First-principles data

Calculations on rhombohedral VCrF₆ in No. 148 with r2SCAN yield a calculated minimum direct band gap of 1.14 eV.
With r2SCAN, we obtain for tetragonal Mn₂ScB₂ in No. 139 (without spin polarization) a ΔEf of -0.33 eV per atom.
Calculations on tetragonal Pt₄SrSi₄ in No. 137 with r2SCAN yield a ρ_calc of 10.63 g/cm3, a cohesion energy of 5.53 eV per atom and a density of states at the Fermi energy of 0.27 per eV per atom.
Calculations on orthorhombic AlZnSbTe in No. 31 with r²SCAN+rVV10 yield a ρ_calc of 4.95 g/cm3, a signed distance to the hull of all other phases (positive above) of 9 meV atom⁻¹ and a cohesion energy of 3.06 eV per atom.
With r2SCAN, we obtain for rhombohedral Sc₄EuS₅ in No. 166 a ρ_calc of 4.33 g/cm3, a signed distance to the hull of all other phases (positive above) of 28 meV atom⁻¹, a cohesion energy of 5.47 eV per atom and a density of states at the Fermi energy of 0.45 per eV per atom.
With r2SCAN, we obtain for orthorhombic AuLi₃O₂ in No. 72 a ρ_calc of 6.57 g/cm3, a signed distance to the hull of all other phases (positive above) of 112 meV atom⁻¹ and a cohesion energy of 3.78 eV per atom.
With r²SCAN+rVV10, we obtain for NaInS2 in Cm a calculated E_gap of 0.73 eV. In experiments on NaInS2 (R-3m), the band gap is 2.3 eV.
Calculations on LiBH4 in P42/nmc with r²SCAN+rVV10 yield a ρ_calc of 0.81 g/cm3, a signed distance to the hull of all other phases (positive above) of 27 meV atom⁻¹ and a cohesion energy of 3.22 eV per atom. Measurements on LiBH4 (Pnma) find a density of 660 kg/m³, or 0.66 g/cm³ (298 K).
Calculations on high-temperature cubic RbClO₄ with G0W0 with the Bethe-Salpeter equation (from r²SCAN) yield a calculated G0W0+BSE optical gap of 7.53 eV, an energy of the lowest-lying direct excitonic state at the G₀W₀+BSE level of 7.54 eV and a calculated electron–hole binding energy counted in the optical gap E_opt of 1.74 eV.
Calculations on orthorhombic BiAgSeBr₂ in No. 63 with HSE06+D3 yield a total magnetic moment per atom of 0.00 μB/atom.
With r²SCAN+rVV10, we obtain for orthorhombic Ti₇Cl₁₆ in No. 58 a cell volume per atom of 20.8 Å^3/atom. Experimentally, it has a volume of 21.57 Å³/atom (diffraction).
With r²SCAN+rVV10, we obtain for BaBi2 in Cmcm a total magnetic moment per atom of 0.00 μB/atom.
With r2SCAN, we obtain for monoclinic Ba₂SiTe₄ in No. 11 a ΔEf of -1.25 eV per atom.
Calculations on hexagonal Be₅Nb in No. 191 with r2SCAN yield a total magnetic moment per atom of 0.00 μB/atom.
With constrained RPA (on PBEsol's bands without spin), we obtain for monoclinic NaMnSO₄F in No. 15 a Hubbard parameter U of the frontier d bands in the constrained random-phase approximation of 6.2 eV, a cRPA Hund's coupling J for the frontier d bands of 0.55 eV, a U/W (cRPA, frontier d bands) of 3.27 and a ratio of the intersite electron-transfer energy cost to the hopping-induced orbital broadening of 10.02.
Calculations on tetragonal VAg₂LiS₄ in No. 111 with r2SCAN yield a cell volume per atom of 26.3 Å^3/atom.
With r2SCAN, we obtain for Nb2VC2 in P3m1 a ΔEf of -0.55 eV per atom.
With PBE, we obtain for hexagonal V₃CrN₄ in No. 187 a bulk elastic modulus of 339 GPa.
With r2SCAN, we obtain for orthorhombic TiBaS₃ in No. 36 a ΔEf of -1.94 eV per atom.
Calculations on orthorhombic AlCuSc in No. 63 with PBE yield a total magnetic moment per atom of 0.00 μB/atom.
With r2SCAN, we obtain for monoclinic DySCl in No. 14 (remark: 4f moments left out) a total magnetic moment per atom of 0.00 μB/atom.
With r²SCAN+rVV10, we obtain for rhombohedral ordered Sb₂Te₁.₅Se₁.₅ in No. 160 a cell volume per atom of 30.0 Å^3/atom.
With HSE06, we obtain for tetragonal SnBaLi₂S₄ in No. 121 a calculated E_gap of 3.59 eV. Experiment gives SnBaLi2S4 (I-42m) a band gap of 3.07 eV (tetragonal).
Calculations on orthorhombic AgMn₂Li₄As₃ in No. 44 with HSE06 yield a total magnetic moment per atom of 0.00 μB/atom.
Calculations on tetragonal HgF in No. 139 with HSE06 yield a calculated E_gap of 2.28 eV.
With r²SCAN+U+rVV10, we obtain for monoclinic CrKBr₃ in No. 9 a ρ_calc of 3.77 g/cm3 and a signed distance to the hull of all other phases (positive above) of 20 meV atom⁻¹.
With r²SCAN+U+rVV10, fully quasi-harmonic, we obtain for Fe(OH)3 in Cc a fully quasiharmonic direction-averaged coefficient of linear thermal expansion at room temperature (r²SCAN+U) of 20.0 ppm/°C.
With r2SCAN, we obtain for cubic PdCeF₆ in No. 225 (remark: the magnetic order is undecided) a largest local moment of 1.38 μB, a μ_0M_s of 0.15 T and an energy gain of the FM state over the most stable alternative spin configuration of 0.0 meV per magnetic atom.
Calculations on orthorhombic NiSr₂H₄ in No. 62 with DD-r²SCANH with spin-orbit coupling yield a DD-r2SCANH minimum direct gap minus fundamental gap of 0.16 eV.
Calculations on tetragonal Y₂NH₃ in No. 122 with r2SCAN yield a ΔEf of -1.07 eV per atom.
Calculations on hexagonal PdO₂ in No. 186 with optB86b-vdW yield a ρ_calc of 6.60 g/cm3 and a signed distance to the hull of all other phases (positive above) of 15 meV atom⁻¹. Measurements on PdO2 (rutile, P42/mnm) find a density of 7.44 g/cm³ (powder, pycnometric).
Calculations on tetragonal Fe₄O₅ in No. 87 with r²SCAN+U yield a total magnetic moment per atom of 0.00 μB/atom.